Simulation summary

Within OFR2, B2 cobalt monosilicide (+6.75% shear strain between [001] and [110]) is found to have a magnetic moment per atom of 0.35 Bohr magnetons per atom.

YSc2Al2N5 (space group Cm) was studied in PET-OMAD-S+D3(BJ) (machine-learned potential), where its heat of formation equals -1.73 eV/atom.

Within DFT-PBEsol, trigonal In$_5$AlP$_6$ (space group P3m1, #156) is found to have a lowest zone-centre optic mode frequency (negative when imaginary) of 34.70 1/cm.

monoclinic CsRbScInO$_4$ (space group P2/m, #10) was studied in mTASK, where its hole conductivity effective mass (directional harmonic mean) equals 1.210 m0.

monoclinic Cs$_5$H$_3$F$_2$ (space group C2/m, #12) (+2.4% biaxial strain in the (001) plane, other dimensions held) was studied in r2SCAN+D4, where its strain-induced change in total energy equals 3.667 meV per atom and its avg. in-plane stress (+ = tension) equals 0.786 GPa.

Within DFT-r2SCAN, tetragonal CsCdSb (space group P4/nmm, #129) is found to have a crystal density of 5.469 g/cc, a mean NN distance of 3.262 angstrom, a cell length a of 4.972 angstrom, a cell length c of 9.016 angstrom and an avg. NN distance at the Sb site (4 neighbors) of 2.990 angstrom. In the lab, it shows a = 4.888 Å (single crystal, 100 K, single-crystal X-ray diffraction).

Within DFT-HSE06, hexagonal TaNiP (space group P$\bar{6}$m2, #187) is found to have a density of electronic states g(E) within roughly 0.2 eV on either side of the Fermi level of 0.144 states/eV per atom.

InGa3Sb4 (space group Pmm2) was studied in DFT-PBEsol, where its Debye temperature (elastic) equals 230.1 K.

WPt2In (space group P4/mmm) was studied in DFT-HSE06, where its lowest zone-centre optic mode frequency (negative when imaginary) equals 76.60 1/cm.

C3InLuN6 (space group R3) was studied in DFT-r2SCAN, where its mean electronic dielectric constant ε$_∞$ equals 3.770, its mean long-wavelength refractive index equals 1.942 and its optical birefringence (extraordinary minus ordinary) equals 0.530.

orthorhombic SrCaSb$_2$O$_4$Cl$_2$ (space group Amm2, #38) was studied in DFT-PBEsol (remark: without LO-TO splitting), where its highest Γ-point phonon frequency equals 590 1/cm.

Within DFT-PBEsol, tetragonal Al$_3$BN$_2$P$_2$ (space group P$\bar{4}$m2, #115) (at 12 GPa) is found to have a V/N of 12.0 Å^3/atom.

Within DFT-r2SCAN, AgInGa4Te4Se4 (space group P-42m) is found to have a highest Γ-point phonon frequency of the simulation cell of 257.4 1/cm.

Within DFT-PBEsol, tetragonal BeAl$_2$Se$_4$ (space group I$\bar{4}$, #82) is found to have a C44 of 40.49 GPa, a highest Γ-point phonon frequency of the simulation cell of 505.8 1/cm, a ν$_H$ of 0.240, a v$_L$ (polycrystal) of 4.687 km/s, a shear sound speed (polycrystalline) of 2.741 km/s and a Debye temperature (elastic) of 323.8 K.

cubic CoPtGe (space group F$\bar{4}$3m, #216) was studied in DFT-r2SCAN (remark: without LO-TO splitting), where its highest Γ-point phonon frequency equals 259 1/cm.

tetragonal LaPdGe (space group I4$_1$md, #109) was studied in PET-OMat-S (machine-learned potential), where its V/N equals 23.5 Å^3/atom.

Within DFT (LDA), La2CuAl7 (space group P4mm) is found to have a V/N of 19.5 Å^3/atom.

monoclinic Pb$_3$WO$_6$ (space group C2/m, #12) was studied in DFT (LDA) (remark: doubtful: it includes the strain energy of another functional's geometry), where its heat of formation equals -1.79 eV/atom.

monoclinic AlGaPBi (space group Cc, #9) was studied in MACE-MPA-0 (machine-learned potential), where its heat of formation equals -0.19 eV/atom.

Within optPBE-vdW, rhombohedral InAlP$_2$ (space group R3m, #160) is found to have a lowest zone-centre optic mode frequency (negative when imaginary) of 44.30 1/cm.

Within DFT-r2SCAN, orthorhombic chromium tetraboride (space group Immm, #71) (-0.8% uniaxial strain along [100]) is found to have a density of electronic states g(E) within roughly 0.2 eV on either side of the Fermi level of 0.091 states/eV per atom, a strain-induced change in total energy of 0.676 meV per atom and a longitudinal stress in uniaxial tension (+) or compression (−) of -3.861 GPa.

Within DFT-r2SCAN, In2Ga2AlAs5 (space group I-4m2) is found to have a C13 of 49.42 GPa, a C33 of 101.3 GPa, a C44 of 48.51 GPa, a ν$_H$ of 0.260, a Vickers hardness (empirical model) of 5.752 GPa and a v$_L$ (polycrystal) of 4.785 km/s.

orthorhombic Ni$_5$AuPd$_2$ (space group Cmmm, #65) was studied in DFT-PBEsol, where its K$_0$ equals 208 GPa.

BaCu2InSn (space group I-4m2) was studied in DFT-r2SCAN, where its V/N equals 23.6 Å^3/atom.